1. CdGa4Sb4S (#160): r2SCAN electron band mass 0.04 m_e
2. CsCl-type CoAl: MACE-MPA-0 (machine-learned potential) V/N 11.6 Å³/atom
3. Au2HgGeTe4 (#121), +1% [100] uniaxial strain: HISS V/N 31.1 Å³/atom
4. RbLi2CuS2 (I4/mmm): HSE06 (remark: without LO-TO splitting) highest-frequency Γ mode without LO–TO splitting 426 1/cm
5. Ga2SbBi (#115): PBEsol stiffness matrix element C44 30.90 GPa, isotropic Poisson ratio (VRH) 0.275, polycrystalline P-wave velocity 3.494 km s⁻¹, S-wave velocity of the polycrystalline material 1.946 km s⁻¹, elastic Debye temperature θD 207.4 K
6. CsCl-type TiAl: PET-OMAD-S (machine-learned potential) relative energy vs. the P4/mmm polymorph 101.7 meV/atom
7. wurtzite ZnS (P63mc): HSE06 calculated bandgap energy 3.31 eV; vs measured: band gap 3.87 eV
8. Be4ZrTi (#71), biaxially strained by +1% in the (001) plane, cell otherwise fixed: PBEsol lowest optical phonon frequency at Γ (imaginary shown as negative) 84.42 1/cm
9. AlN, (11-20) biaxial strain, ε = -0.75%: r2SCAN strain-induced change in total energy 1.561 meV/atom, average in-plane stress (tensile positive) -3.211 GPa
10. PbZn3O4 (#115): PBEsol electron band mass 0.19 m_e
11. InAl4Sb4As (Cm): HSE06 calculated bandgap energy 1.41 eV
12. KNaTl2Cl4 (#10): PBEsol V/N 29.0 Å³/atom
13. CsRb2AgF4 (Imm2): LDA V/N 19.8 Å³/atom
14. Cs3AgTe (#176), -1.5% strain along [0001], no Poisson relaxation: r2SCAN+rVV10 (remark: doubtful) DOS near EF (about ±0.2 eV) 0.353 states/eV per atom
15. Mg3STe2 (#44): r2SCAN V/N 29.6 Å³/atom
16. SrZn2O3 (#71): PBEsol enthalpy of formation -1.90 eV/atom